First-principles data

triclinic FeO6Sc2Sn (space group P1) was studied in r²SCAN+U, where its shear modulus equals 68.3 GPa, its Young's modulus equals 182 GPa, its Poisson ratio equals 0.33, its density equals 5.11 g/cm³, its hydrostatic bulk modulus equals 176 GPa and its universal anisotropy index equals 0.13.

rhombohedral Co3Nb (space group R-3m) was studied in r²SCAN, where its shear modulus equals 70.5 GPa, its Young's modulus equals 192 GPa, its Poisson ratio equals 0.37, its density equals 9.43 g/cm³, its hydrostatic bulk modulus equals 238 GPa and its universal anisotropy index equals 3.3.

Y3PdAl3Si2 (space group P-62m) was studied in r²SCAN, where its shear modulus equals 65.8 GPa, its Young's modulus equals 162 GPa, its Poisson ratio equals 0.23, its density equals 4.86 g/cm³, its hydrostatic bulk modulus equals 99.1 GPa and its universal anisotropy index equals 0.54.

tetragonal Al3GeSr (space group I4mm) was studied in r²SCAN, where its shear modulus equals 20.4 GPa, its Young's modulus equals 54.6 GPa, its Poisson ratio equals 0.34, its density equals 3.69 g/cm³, its hydrostatic bulk modulus equals 55.8 GPa and its universal anisotropy index equals 1.8.

Within r²SCAN+rVV10, monoclinic MnSe4Ta (space group C2/m) is found to have a shear modulus of 21.6 GPa, a Young's modulus of 53.8 GPa, a Poisson ratio of 0.25, a density of 6.80 g/cm³, a hydrostatic bulk modulus of 31.0 GPa and a universal anisotropy index of 2.0.

Within r²SCAN, Sc2ZrAgO (space group P4/mmm) is found to have a shear modulus of 78.7 GPa, a Young's modulus of 195 GPa, a Poisson ratio of 0.24, a density of 5.94 g/cm³, a hydrostatic bulk modulus of 123 GPa and a universal anisotropy index of 0.07.

Within r²SCAN, tetragonal Si2WZr2 (space group P4/mbm) is found to have a shear modulus of 117 GPa, a Young's modulus of 289 GPa, a Poisson ratio of 0.23, a density of 8.24 g/cm³, a hydrostatic bulk modulus of 179 GPa and a universal anisotropy index of 0.25.

orthorhombic Cd2HgTe3 (space group Cmc21) was studied in r²SCAN+rVV10, where its shear modulus equals 13.0 GPa, its Young's modulus equals 35.3 GPa, its Poisson ratio equals 0.36, its density equals 6.45 g/cm³, its hydrostatic bulk modulus equals 42.5 GPa and its universal anisotropy index equals 0.31.

ZrTa2Mn9 (space group R-3m) was studied in r²SCAN, where its shear modulus equals 86.4 GPa, its Young's modulus equals 196 GPa, its Poisson ratio equals 0.13, its density equals 8.95 g/cm³, its hydrostatic bulk modulus equals 89.2 GPa and its universal anisotropy index equals 0.04.

Within r²SCAN, TaPd5Au2 (space group I4/mmm) is found to have a shear modulus of 57.1 GPa, a Young's modulus of 155 GPa, a Poisson ratio of 0.36, a density of 14.6 g/cm³, a hydrostatic bulk modulus of 184 GPa and a universal anisotropy index of 0.34.

A-La2O3 was studied in r²SCAN, where its shear modulus equals 42.7 GPa, its Young's modulus equals 115 GPa, its Poisson ratio equals 0.34, its density equals 6.58 g/cm³, its hydrostatic bulk modulus equals 116 GPa and its universal anisotropy index equals 2.7. Experiment gives La2O3 (P-3m1) a density of 6.51 g/cm³ (hexagonal, X-ray) and a bulk modulus of 102 GPa (powder, high-pressure X-ray diffraction).

cubic Ga8O8Pt (space group Fm-3m) was studied in r²SCAN, where its shear modulus equals 73.8 GPa, its Young's modulus equals 194 GPa, its Poisson ratio equals 0.31, its density equals 7.03 g/cm³, its hydrostatic bulk modulus equals 171 GPa and its universal anisotropy index equals 1.4.

Within r²SCAN+rVV10, RuOCl2 (space group Immm) is found to have a shear modulus of 37.6 GPa, a Young's modulus of 91.8 GPa, a Poisson ratio of 0.22, a density of 4.30 g/cm³, a hydrostatic bulk modulus of 28.5 GPa and a universal anisotropy index of 8.6.

orthorhombic Br7Ta3 (space group Cmce) was studied in r²SCAN+rVV10, where its shear modulus equals 16.7 GPa, its Young's modulus equals 39.8 GPa, its Poisson ratio equals 0.19, its density equals 6.76 g/cm³, its hydrostatic bulk modulus equals 19.0 GPa and its universal anisotropy index equals 0.88.

Within r²SCAN, cubic DyRu2Zn20 (space group Fd-3m) is found to have a shear modulus of 61.3 GPa, a Young's modulus of 154 GPa, a Poisson ratio of 0.26, a density of 8.00 g/cm³, a hydrostatic bulk modulus of 107 GPa and a universal anisotropy index of 0.04.

Within r²SCAN, tetragonal CaIn2Y (space group P4/mmm) is found to have a shear modulus of 25.6 GPa, a Young's modulus of 65.3 GPa, a Poisson ratio of 0.28, a density of 5.45 g/cm³, a hydrostatic bulk modulus of 48.4 GPa and a universal anisotropy index of 3.0.